According to GW (G₀W₀@r2SCAN), tungsten telluride (WTe2) (P-6m2) has a theoretical band gap Eg of 1.26 eV. Experimentally, WTe2 (6-layer polytype, Pmn21) has a band gap of 0.03 eV (film, doped, 2 layers, 10 K, ARPES). According to r2SCAN+rVV10, Rb2TiI6 (Fm-3m) has an electron density-of-states effective mass of 6.0 m_e, an effective conduction band density of states (300 K) of 3.7e+20 cm⁻³, a ΔE to next CB of 0.00 eV, a hole effective mass mh* of 1.0 m_e, a mdh* of 4.0 m_e and a Nv at 300 K of 2e+20 cm⁻³. At the r2SCAN meta-GGA level, Rh3PtB2 (Pm) shows a stiffness matrix element C46 of -1.3 GPa. At the r2SCAN+rVV10 level, KBaNbSe4 (P21/m) shows a magnitude of the Ba quadrupole coupling constant of 30.4 MHz, a highest nuclear quadrupole resonance frequency of barium of 17.1 MHz, a niobium electric field gradient (Vzz) of -3.39 ×10²¹ V/m², an EFG asymmetry parameter η at the Nb site of 0.52, a magnitude of the Nb quadrupole coupling constant of 26.3 MHz and a highest nuclear quadrupole resonance frequency of niobium of 4.28 MHz. According to r2SCAN meta-GGA, La6CoRu (R-3) has a CIELAB lightness of 80, a CIE a* of 1, a CIELAB b* of 1 and a chroma C* of 1. At the r2SCAN meta-GGA level, Y3Pd4Ge4 (Immm) shows an Y 4d contribution to N(EF) in states per eV per Y atom of 0.65, a Pd 4d contribution to N(EF) in states per eV per Pd atom of 0.39, a Ge 4s contribution to N(EF) in states per eV per Ge atom of 0.022 and a Ge 4p contribution to N(EF) in states per eV per Ge atom of 0.54. According to r2SCAN meta-GGA, SrIn4Ga (Cmcm) has a DOS at the Fermi level of 0.42 per eV per atom. At the HSE06 hybrid DFT level, Cs2AgLaI6 (P-3m1) shows a theoretical band gap Eg of 3.37 eV. According to r2SCAN+rVV10, BaNiBiAs (P4/nmm) has a CIELAB lightness of 76, a CIE a* of 6, a CIELAB b* of 9 and a chroma C* of 11. According to r2SCAN meta-GGA, Co2NiIrAl4 (R-3m) has an average Bader volume of Co of 16.0 Å³, an average Bader volume of Ni of 18.3 Å³, an average Bader volume of Ir of 27.1 Å³ and an average Bader volume of Al of 5.1 Å³. According to r2SCAN+rVV10, C2H8Mn2N2Se2 (Pbca) has an effective electron mass in the a direction of 3.9 m_e and an effective electron mass in the c direction of 50 m_e. According to r2SCAN+rVV10, BaAu2SbAs (P21/m) has an average volume per atom of 24.5 A^3/atom. At the r2SCAN meta-GGA level, triclinic bikitaite (Li2Al2Si4O11(OH)2·H2O) shows a stiffness matrix element C11 of 116 GPa, a stiffness matrix element C12 of 12.7 GPa, a stiffness matrix element C13 of 24.0 GPa, a stiffness matrix element C22 of 120 GPa, a stiffness matrix element C23 of 30.5 GPa and a stiffness matrix element C33 of 97.7 GPa. At the r2SCAN meta-GGA level, K3Ac2CdO6 (C2/m) shows a nearest-neighbour bond length d(Cd–O) of 2.31 angstrom, a nearest-neighbour bond length d(Ac–O) of 2.42 angstrom and a nearest-neighbour bond length d(K–O) of 2.75 angstrom. According to r2SCAN meta-GGA, Na3LiPb3O8 (R-3m) has an energy spacing of the two uppermost valence bands of 0.00 eV. According to r2SCAN meta-GGA, ZrInGa2 (P4/mmm) has an absorptive part of the interband relative permittivity at 3 eV of 15 and an absorptive part of the interband relative permittivity at 5 eV of 13.